* In<sub>2</sub>Ga<sub>3</sub>TlSb<sub>6</sub> in Pmm2: PET-OMat-S (machine-learned potential) (remark: without LO-TO splitting) top optical phonon 189 cm-1
* GeSnO<sub>4</sub> in Cmmm, uniaxial ε_[010] = +3%, ε<sub>⊥</sub> = 0: SevenNet-l3i5 (machine-learned potential) energy relative to the unstrained cell 11.18 meV/atom, uniaxial stress, positive in tension 10.11 GPa
* CdBe<sub>5</sub>S<sub>3</sub>Te<sub>3</sub> in P3m1: PET-OMAD-S (machine-learned potential) energy of formation -0.54 eV/atom
* rhenium trioxide (ReO<sub>3</sub>) in P6<sub>3</sub>22, (0001) biaxial strain, ε = -3%: PBEsol density of states within about 0.2 eV of the Fermi level 0.227 states/eV per atom, energy relative to the unstrained cell 19.24 meV/atom, mean in-plane stress, positive in tension -9.173 GPa
* hexagonal diamond silicon in P6<sub>3</sub>/mmc, under uniaxial strain of -1% in the [1-100] direction: PBEsol energy relative to the unstrained cell 1.070 meV/atom, uniaxial stress, positive in tension -1.675 GPa
* Pt<sub>3</sub>RuGe<sub>2</sub>Si<sub>2</sub> in Pm: MACE-MPA-0 (machine-learned potential) volume 15.6 Å³/atom
* germanium(II) oxide (GeO), 2D slab: HSE06 theoretical band gap 3.29 eV
* Na<sub>2</sub>NiO<sub>2</sub> in P-3m1: PBE+U largest spin moment on one atom 1.625 μB
* Pb<sub>3</sub>ZrTi<sub>2</sub>O<sub>9</sub> in Cmmm, at p = 5 GPa: r²SCAN lattice constant a 5.623 Å, lattice constant b 16.85 Å, lattice constant c 3.999 Å, density 8.351 g/cm³, mean distance to the nearest neighbour 2.080 Å, shortest distance from Pb to its first shell of neighbours 2.523 Å
* HfZr<sub>2</sub>TiSi<sub>4</sub> in Pmm2, at p = 8 GPa: LDA longest distance from Ti to its first shell of neighbours 2.869 Å, change in volume -6.573 %
* FeCo2Pt in Pmm2: LDA (VWN) density of states within about 0.2 eV of the Fermi level 0.978 states/eV per atom, spin polarisation near the Fermi level -45.37 %, largest spin moment on one atom 2.669 μB
* Ba<sub>3</sub>VO<sub>5</sub> in I4/mcm: LDA net moment 0.11 μB/atom
* Al<sub>6</sub>P<sub>4</sub>SbAs in Cm: GFN1-xTB (tight binding) elastic Debye temperature 390.1 K
* BaCaVO<sub>4</sub> in I4mm: revTPSS density of states within about 0.2 eV of the Fermi level 0.357 states/eV per atom, spin polarisation near the Fermi level 85.57 %, largest spin moment on one atom 0.784 μB
* HInO<sub>2</sub> in Pmn2<sub>1</sub>, -3.6% (001) biaxial strain, out-of-plane dimension fixed: PBE lowest optical phonon at the zone centre (negative if imaginary) 98.94 cm⁻¹, mean electronic relative permittivity 4.121, long-wavelength refractive index (mean over directions) 2.030
* ScGaAl<sub>2</sub>O<sub>6</sub> in R3, (10-10) biaxial strain, ε = +1.2%: LDA mean electron mass 0.46 m_e
* ZrMoC<sub>2</sub> in R-3m, uniaxial ε_[0001] = -3.6%, ε<sub>⊥</sub> = 0: PBE mean distance to the nearest neighbour 2.210 Å, shortest distance from Zr to its first shell of neighbours 2.274 Å, longest distance from Zr to its first shell of neighbours 2.274 Å
* hexagonal tungsten mononitride in P-6m2: r²SCAN volume 10.2 Å³/atom; vs experimental value: volume 10.23 Å³/atom (diffraction)
* 24R-SiC in R3m, +1.5% uniaxial strain along [11-20], other dimensions held: PET-OMat-S (machine-learned potential) energy relative to the unstrained cell 3.467 meV/atom, uniaxial stress, positive in tension 6.890 GPa
* Sr<sub>2</sub>RuBiO<sub>6</sub> in P4/mmm: PBE net moment 0.26 μB/atom
* In7GaAs6Sb2 in Pm: PBEsol shortest distance from As to its first shell of neighbours 2.469 Å, longest distance from As to its first shell of neighbours 2.682 Å
* In<sub>2</sub>AlAsSb<sub>2</sub> in Cm, cell parameters taken from In<sub>2</sub>AlPSb<sub>2</sub>: PBEsol mean distance to the nearest neighbour 2.563 Å, mean distance from the As site to its 4 nearest neighbours 2.576 Å
* Si<sub>5</sub>GeN<sub>8</sub> in Pm, (001) biaxial strain, ε = +3%: PBE mean electron mass 0.44 m_e
* TaNbC in P3m1: PBEsol resistivity times mean free path, ρλ (along c) 24.38 10⁻¹⁶ Ω m²